First-principles data

crystal; symmetry; functional; volume [A^3/atom]; measured
intermetallic La3Y4Th4; I4/mmm, #139; PBEsol; 31.5; -
rammelsbergite (NiAs2); Pnnm, #58; PBE; 16.7; volume 16.29 Å³/atom (diffraction)